HSE06 gives Ba5Cd4Zn6O15 (space group C2/m) a calculated E_gap of 2.31 eV. VASP (PBEsol) gives tantalum-doped WS2 with a dopant concentration of 10^20.62 cm⁻³, grown at 1100 °C with anion share 0.75 and a hydrogen partial pressure of 10^0 bar (remark: hydrogen from H2 or its compound with the anion, whichever gives it the lower chemical potential; in holes, at the solubility limit) a log₁₀ of the upper limit on doping in cm⁻³ of 20.97. As measured, CuAlTe2 (I-42d) has a density of 5.5 g/cm³ (chalcopyrite). r2SCAN gives chalcopyrite CuAlTe2 a crystallographic density D_x of 5.24 g/cm3, a formation energy ΔE_cp relative to the most competing phases of -35 meV per atom and a cohesive energy of the solid of 3.43 eV/atom. Our DFT code (r²SCAN) predicts that Si, doped with 10^19.1 cm⁻³ B, grown at 1150 °C with 10^−2.5 bar of hydrogen, annealed at 400 °C has a log10 hole carrier concentration (cm-3) of 19.10, a log10 dopant solubility [cm^-3] of 20.08 and a dopant chemical potential relative to saturation of -0.360 eV. r²SCAN+U predicts that LiNi3O6 (space group C2/m) (remark: the magnetic order is undecided) has a magnetic moment per atom of 0.10 μ_B/atom. BEEF-vdW predicts that half-Heusler HfNiSn (space group F-43m) (compare: mixture) has a DFT formation energy E_form (BEEF-vdW) of -0.563 eV/atom, a Bayesian error estimate for the energy of formation (BEEF-vdW) of 0.109 eV/atom, an uncertainty in the energy above the competing-phase mixture of 71 meV per atom and a fraction of the ensemble in which it is lower in energy than the mixture of competing phases of 94 %. RPBE gives the (111) surface plane of ThNiC2 (space group Amm2) a RPBE E_ads(N2, molecular) of -0.50 eV. HSE (25% exact exchange in Si, 33% in Ge) defect energies in mass action gives Ge_(1−x)Si_x (x = 40%) doped with 10^19.33 cm⁻³ Ga and grown at 900 °C (remark: in holes, at the solubility limit) a log₁₀ of the upper limit on doping in cm⁻³ of 20.40. Experiment gives InBO3 (R-3c) a volume of 10.36 Å³/atom (296 K, diffraction). vdW-DF-cx predicts that calcite-type InBO3 has an atomic volume of 10.5 Å³ per atom. Our DFT code (r²SCAN) gives germanium containing 10^20.1 gallium atoms per cm³ and grown at 575 °C (remark: an upper limit) a log10 of the number of compensating elementary charges per cm³ of 12. r2SCAN predicts that YRh2Si2 (space group I4/mmm) has a magnetic moment per atom of 0.00 μ_B/atom. HSE06+D3 predicts that BaPb(BO3)2 (space group R-3) has an atomic volume of 13.3 Å³ per atom. learned potential, on a structure that it relaxed and DFT didn't gives the (10-10) surface plane of ZnO (space group P63mc) an OH adsorption energy from relaxation with a machine-learned potential of 1.61 eV. a fit to the RPA's screening (on r²SCAN's bands) gives SrCu2SiSe4 (space group Ama2) an inverse range of the dielectric screening of 1.23 Å⁻¹. HSE06 gives Tl2CaO4 (space group Fd-3m) a calculated E_gap of 2.02 eV. r2SCAN predicts that Rb3W2Co4As6 (space group I4/mmm) (without spin polarization) has an atomic volume of 21.3 Å³ per atom. r2SCAN gives Ba3AlGeF5 (space group R-3m) a ΔH_f of -3.25 eV/atom. r2SCAN predicts that the (100) surface of Pt2AuGa (space group P4/mmm) has a work function of 4.79 eV. r2SCAN predicts that baddeleyite-type NbON has a ΔH_f of -1.99 eV/atom. VASP (mBJ) predicts that a 2H-SiC voltage-blocking layer 10 µm thick with 1e16 cm-3 doping (remark: an upper limit) has a decimal logarithm of the current density due to tunnelling at breakdown of -20 A/cm². Our DFT code (r²SCAN) gives 4H-SiC, doped with 10^20.24 cm⁻³ Al, grown at 2200 °C with anion share 1 and 10^−1 bar of hydrogen, annealed at 1200 °C (remark: hydrogen from H2 or its compound with the anion, whichever gives it the lower chemical potential) a log10 hole carrier concentration (cm-3) of 19.87, a log10 dopant solubility [cm^-3] of 20.65 and a dopant chemical potential relative to saturation of -0.434 eV. VASP (mBJ) predicts that 3.7e15 cm-3 doped 2H-AlGa3N4 of thickness 20 µm has a V_BR of 5920 V, a critical breakdown field of 3.70 MV/cm, a decimal logarithm of the current density due to tunnelling at breakdown of -10.9 A/cm² and an impact ionisation threshold for holes of 5.23 eV. HSE06 gives Li2SnF6 (space group P42/mnm) a calculated min. direct gap of 7.72 eV. Our DFT code (r²SCAN) predicts that germanium-doped AlP with a dopant concentration of 10^16.4 cm⁻³, annealed at 350 °C after growth at 550 °C, an anion share of 0 and a hydrogen partial pressure of 10^−3.5 bar has a log10 hole carrier concentration (cm-3) of 11.98, a log10 of the number of compensating elementary charges per cm³ of 14.31, a log10 dopant solubility [cm^-3] of 16.25 and a dopant chemical potential relative to saturation of 0.0368 eV. r2SCAN predicts that VW2B4 (space group Immm) has a magnetic moment per atom of 0.00 μ_B/atom. Our DFT code (LDA) predicts that the −1%-strained heterostructure on GaN with the barrier sequence (AlN)_9(InN)_1, a top contact of NbN and In incorporated in channel plane 5 (remark: planes in order from the GaN) has a sheet carrier density of 16.6 10¹²/cm², a mean height of the potential barrier of 2.17 eV, a smallest buckling of any nitride plane of 0.56 Å, a 2DEG depth of 9.77 Å and an intersubband energy separation ΔE of 0.921 eV. r2SCAN predicts that the (001) surface plane of Ca2CuNiN2 (space group Pmmm) (without spin polarization) has a specific surface energy of 1.40 J m⁻². PBE gives the (110) surface plane of CsCl-type MgPd a work function of 4.08 eV. r²SCAN+rVV10 gives the (001) surface plane of ZrPdGe (space group Pnma) a specific surface energy of 2.19 J m⁻². r2SCAN gives HeTi2Ni2Al10 (space group I4/mmm) a crystallographic density D_x of 3.71 g/cm3, a cohesive energy of the solid of 3.94 eV/atom and a density of states at the Fermi energy of 0.436 per eV per atom. r²SCAN+rVV10 gives the (102) surface plane of La2SbO2 (space group I4/mmm) a specific surface energy of 0.90 J m⁻². r2SCAN gives Ti2WB6 (space group R-3m) an atomic volume of 8.5 Å³ per atom.